[optB88-vdW] Cs2Hg3I8 [Cm]: mean atomic volume = 45.2 Å³/atom [experiment: volume = 45.23 Å³/atom (294 K, diffraction)]
[r2SCAN meta-GGA] thiospinel CuRh₂S₄: mean atomic volume = 16.8 Å³/atom [experiment: volume = 16.76 Å³/atom (diffraction)]
[vdW-DF3-opt2] hexagonal Ce3 Ga3 Ge2 O10 S3 [#190]: mean atomic volume = 15.6 Å³/atom
[HSEsol] wulfenite (PbMoO₄): mean atomic volume = 14.6 Å³/atom [experiment: volume = 14.88 Å³/atom (diffraction)]
[DFT (PBE)] tetragonal BiOBr [#129]: mean atomic volume = 24.6 Å³/atom [experiment: volume = 20.64 Å³/atom (diffraction)]
[RPBE] PrPt2 [Fd-3m]: mean atomic volume = 20.5 Å³/atom [experiment: volume = 19.09 Å³/atom (diffraction)]
[PBE+D3] pyrite-type MnSe2 [Pa-3] (remark: D3 may have made this false): mean atomic volume = 18.6 Å³/atom [experiment: volume = 22.02 Å³/atom (diffraction)]
[revTPSS] cubic Co2 Ge1 Mn1 [#225]: mean atomic volume = 11.3 Å³/atom
[vdW-DF2] tetragonal La2 O2 Te1 [#139]: mean atomic volume = 24.2 Å³/atom [experiment: volume = 22.26 Å³/atom (diffraction)]
[vdW-DF-cx] tetragonal Au1 I1 [#138]: mean atomic volume = 31.0 Å³/atom [experiment: volume = 32.48 Å³/atom (diffraction)]
[RPBE] rhombohedral InSe (remark: it relaxed far from the starting structure): mean atomic volume = 39.0 Å³/atom
[B3LYP] C15 GdAl₂: mean atomic volume = 21.1 Å³/atom
[HSEsol] hexagonal Cu2 La1 [#191]: mean atomic volume = 20.4 Å³/atom [experiment: volume = 20.76 Å³/atom (diffraction)]
[r²SCANh] rocksalt VO [#225]: mean atomic volume = 9.8 Å³/atom [experiment: volume = 8.57 Å³/atom (diffraction)]
[vdW-DF-cx] orthorhombic Ba3 Ho2 P4 S16 [#60]: mean atomic volume = 24.0 Å³/atom [experiment: volume = 24.58 Å³/atom (293 K, diffraction)]
[DFT-LDA] defect chalcopyrite CdIn₂Te₄: mean atomic volume = 33.2 Å³/atom [experiment: volume = 34.10 Å³/atom (diffraction)]